* InP (P42/mnm), (001) surface, 18.7 Å film: PBEsol calculated Eg^dir 0.744 eV; vs experimental value: bulk InP (F-43m): band gap 1.3 eV (300 K)
* MgGa₂Te₄ (magnesium gallium telluride) (I4̄2m), (101) surface, 16.1 Å thin film: HISS calculated Eg^dir 2.042 eV
* Ca₂Au₂AsSb (112̄0) surface (P3m1), 4.5 Å thin film: HSE06 calculated Eg^dir 1.112 eV
* KCN₆O₂ (010) surface (P1̄), 12.1 Å thin film: PBEsol calculated Eg^dir 2.967 eV
* In₄GaAs₅ (indium gallium arsenide) (R3m), (112̄0) surface, 4.2 Å thin film: r2SCAN calculated Eg^dir 1.978 eV; vs experimental value: In0.8Ga0.2As (alloy, zinc blende, F-43m): band gap 0.55 eV (film, 77 K, photoluminescence)
* AlSiTe (R-3m), sheet, 1 layer: HSE06 calculated Eg^dir 2.518 eV, hole effective mass (harmonic mean over directions) 2.210 m_0
* CuPtBiS₃ (copper platinum bismuth sulfide) (P2₁2₁2₁), (001) surface, 12.5 Å thin film: HSE06 calculated Eg^dir 1.601 eV
* PbCd₂ZnSe₄ (lead cadmium zinc selenide) (Cm): HSEsol calculated Eg^dir 1.825 eV, hole effective mass (harmonic mean over directions) 0.461 m_0
* MgPbSe₂ (magnesium lead selenide) (R3m), (112̄0) surface, 8.0 Å thin film: sX-LDA calculated Eg^dir 2.313 eV
* Sr2CaI6 (C2/m): HISS calculated Eg^dir 5.276 eV
* InSnI₃ (indium tin iodide) (C2/m), (001) surface, 11.6 Å thin film: LDA calculated Eg^dir 1.686 eV
* BaAgAsTe₃ (110) surface (P2₁/m), 3.9 Å thin film: PBEsol calculated Eg^dir 1.126 eV
* HfZrSnS₆ (hafnium zirconium tin sulfide) (R3): rVV10 calculated Eg^dir 0.898 eV
* KNaCu₂Te₂ (potassium sodium copper telluride) (P3̄m1), (112̄0) surface, 4.4 Å thin film: LDA calculated Eg^dir 1.978 eV
* MgZn₄O₅ (magnesium zinc oxide) (Immm): HSE06 calculated Eg^dir 3.140 eV; vs experimental value: Zn0.8Mg0.2O (alloy, Fm-3m): smallest direct gap 4.73 eV (film, abstract says band gap)
* BiSbTe3 (Pmn21): HSE06+D3 calculated Eg^dir 1.057 eV